Simulation summary

When tetragonal Cs2CaI4 (space group I4/mmm) (under biaxial strain of +1.6% in the (001) plane) is calculated with DFT-PBEsol, the mean electronic dielectric constant ε_∞ is 3.193, the mean long-wavelength refractive index is 1.787 and the n_e − n_o is -0.006.

When orthorhombic Co3Al2Ge2 (space group Immm) is calculated with DFT-PBEsol, the Debye temperature derived from elastic moduli is 511.5 K.

When Mo2In3Sb (space group Fmm2) is calculated with HISS (remark: without LO-TO splitting), the highest-frequency Γ mode without LO–TO splitting is 257 cm⁻¹.

We ran MS0 on VTiTaO6 (space group P42nm) (remark: doubtful: it includes the strain energy of another functional's geometry) and found that its E_f is -3.04 eV per atom.

When cubic ZrRhP (space group F-43m) is calculated with MS0, the E_f is -1.08 eV per atom.

We ran DFT (LDA) on monoclinic Mg3Cu2ZnO6 (space group Pm) and found that its total magnetic moment per atom is 0.00 μB per atom.

We ran DFT-HSE06 on YRhTe (space group F-43m) and found that its calculated minimum direct band gap is 0.892 eV.

When monoclinic Sc2In3GaN6 (space group C2/m) is calculated with r2SCAN+D3(BJ), the volume per atom is 11.6 Å³ per atom.

We ran PET-MAD-S 1.6+D3(BJ) (machine-learned potential) on monoclinic AlSiS3 (space group C2/m) (remark: doubtful: it relaxed to a cell whose proportions differ from the given one's by over 8%) and found that its E_f is -0.91 eV per atom.

We ran rVV10 on monoclinic Sn2PbGeSe2Te2 (space group Pm) and found that its volume per atom is 31.0 Å³ per atom.

When hexagonal Ti2ZnN (space group P63/mmc) (under biaxial strain of +1% in the (0001) plane) is calculated with PET-MAD-S 1.6 (machine-learned potential), the lowest zone-centre optic mode frequency (negative when imaginary) is 81.95 cm⁻¹.

When tetragonal RbCdF2Br (space group P4mm) is calculated with PET-MAD-S 1.6 (machine-learned potential), the volume per atom is 24.4 Å³ per atom.

When wurtzite BP (space group P63mc) (+1% uniaxial deformation along [11-20]) is calculated with DFT-r2SCAN, the lowest zone-centre optic mode frequency (negative when imaginary) is 223.8 cm⁻¹, the average lattice thermal conductivity at 300 K is 377.3 W/mK, the lattice thermal conductivity κ_⊥ (normal to c) at 300 K is 396.9 W/mK, the κ_ph ∥ c at 300 K is 338.2 W/mK and the average lattice thermal conductivity of the isotopically pure crystal at 300 K is 408.1 W/mK. As measured, unstrained BP (F-43m) has a thermal conductivity of 490 W/(m K) (295 K, time-domain thermoreflectance), a thermal conductivity of 540 W/(m K) and a thermal conductivity of 350 W/(m K) (300 K).

We ran DFT-PBEsol on orthorhombic ScPtNiZn (space group F222) and found that its calculated bandgap is 0.00 eV.

When rhombohedral Al5PAsSb3 (space group R3m) is calculated with DFT-HSE06, the calculated bandgap is 1.04 eV.

When tetragonal HfTi3Ga4Sb4 (space group I4mm) is calculated with r2SCAN+rVV10, the E_f is -0.37 eV per atom.

We ran DFT-r2SCAN on orthorhombic TeO2 (space group Fdd2) (under biaxial strain of +3% in the (001) plane) and found that its ε(0) is 22.8. In experiments on unstrained TeO2 (P41212), the static permittivity is 23.4 (single crystal, 298 K).

When RbTlGe2Cl6 (space group R3) is calculated with DFT-HSE06 (remark: doubtful), the conduction-band effective mass is 0.76 mₑ.

We ran rVV10 on hexagonal graphite (C) (applied [11-20]–[0001] shear of +3.6%) (remark: doubtful: the differences between the cells may be largely numerical noise or rounding; without LO-TO splitting) and found that its highest-frequency Γ mode without LO–TO splitting is 1560 cm⁻¹. In experiments on unstrained C (hexagonal graphite, P63/mmc), the highest zone-centre phonon is 1588 cm⁻¹ (298 K, E1u mode, infrared-active, infrared reflectance).

When MoPt2-type VPt2 (+2% biaxial strain parallel to (001), zero out-of-plane strain) is calculated with PET-MAD-S 1.6 (machine-learned potential), the energy difference ΔE with respect to the unstrained lattice is 17.70 meV per atom and the mean in-plane stress σ_∥ (positive = tensile) is 9.388 GPa.

We ran DFT (LDA) on CuAl4Si (space group R-3m) (remark: doubtful: it includes the strain energy of another functional's geometry) and found that its E_f is -0.07 eV per atom.

When rhombohedral KN3 (space group R-3m) is calculated with DFT (LDA), the mean electronic dielectric constant ε_∞ is 2.232, the mean long-wavelength refractive index is 1.494, the n_e − n_o is 0.379 and the lowest zone-centre optic mode frequency (negative when imaginary) is 145.6 cm⁻¹. When KN3 (I4/mcm) is measured, the electronic permittivity is 2.3 and the size of the birefringence is 0.14 (at 589 nm, approximate value).

When Zr2NbVN4 (space group Pmm2) is calculated with DFT-r2SCAN, the E_f is -1.47 eV per atom.

When monoclinic Sr4TiSnO8 (space group C2/m) is calculated with MACE-MPA-0 (machine-learned potential), the volume per atom is 14.6 Å³ per atom.

We ran DFT-HSE06 on cubic Pd7Cd (space group Fm-3m) and found that its volume per atom is 15.4 Å³ per atom.

We ran DFT-HSE06 on hexagonal SrCdSn (space group P63mc) and found that its bulk modulus is 40 GPa.

When tetragonal NaMgBN2 (space group I-4m2) (-2.25% uniaxial deformation along [001]) is calculated with DFT-r2SCAN (remark: without LO-TO splitting), the highest-frequency Γ mode without LO–TO splitting is 1719 cm⁻¹.

We ran DFT-r2SCAN on rhombohedral ZnInPS (space group R3m) and found that its calculated bandgap is 1.24 eV.

When trigonal VTaNb (space group P3m1) is calculated with PET-OMat-S (machine-learned potential), the bulk modulus is 172 GPa.

When SrAl2O4 (space group Ama2) is calculated with DFT-PBEsol, the volume per atom is 13.7 Å³ per atom. As measured, SrAl2O4 (P21) has a volume of 13.71 Å³/atom (diffraction).

We ran PET-MAD-S 1.6 (machine-learned potential) on tetragonal Ti4RuPd (space group P4/mmm) and found that its stiffness matrix element C44 is 83.93 GPa, its Poisson's ratio (Voigt–Reuss–Hill average) is 0.296, its speed of sound (longitudinal, polycrystalline) is 5.525 km s⁻¹, its v_t (polycrystal) is 2.973 km s⁻¹ and its Debye temperature derived from elastic moduli is 394.6 K.

We ran DFT-PBEsol on hexagonal YAgAl (space group P-62m) and found that its electrical resistivity at 300 K is 39.8 μΩ-cm.